Computed values

compound, symmetry, system, expt., theory, result
NbCrN, #129, "substitutional vanadium on the Nb site, 25% V", -, OFR2, density of states N(E) averaged over approximately EF ± 0.4 eV 0.449 states/eV per atom
TaPt2, #139, -, -, hybrid DFT (HSE06), calculated bandgap energy 0.00 eV
Nb3Ru, -, "thin film exposing the (010) face, about 9 Å thick ({110} on the underlying cubic axes), with V for the outermost Nb", -, SG4, WF 4.27 eV
BaCa2MgSe4, #63, "substitutional Cl on the Se site (next to 4 Ca), 1 in 16", -, hybrid DFT (HSE06), calculated max. energy gap near EF 2.826 eV; calculated energy of the lowest unoccupied state relative to the highest occupied state 0.000 eV
ordered Zn0.5Cd0.5GePAs, #5, -, -, DFT (r2SCAN), B0 73 GPa
Ti2PdZn, #139, -, -, mBEEF, density of states N(E) averaged over approximately EF ± 0.2 eV 1.127 states/eV per atom; average vF 3.796 10⁵ m/s
HfZrNi2Au, #65, -, -, DFT (r2SCAN), average distance between Zr and its 6 nearest neighbours 2.649 Å
ordered Mg0.4Cd0.6Te(100) slab, #44, 4.6 Å film, "Mg0.4Cd0.6Te (alloy, F-43m): band gap 2.35 eV (film, 5 K)", hybrid DFT (HSE06), calculated minimum direct energy gap 3.106 eV
Y2Pt9Sb, #123, "substitutional Zr on the Y site, 1 in 4", -, HSE03, density of states N(E) averaged over approximately EF ± 0.4 eV 0.358 states/eV per atom
Bi2InO4F(010) slab, #12, 8.5 Å film, -, DFT (PBEsol), γ_surf 0.98 J m⁻²
RbSb2Se4, P-1, "(110) surface, 10.6 Å film", -, HISS+SOC, valence band maximum below the vacuum level 5.28 eV
Ta4Ga2N(100) slab, #55, 10.8 Å film, -, rev-vdW-DF2, WF 4.57 eV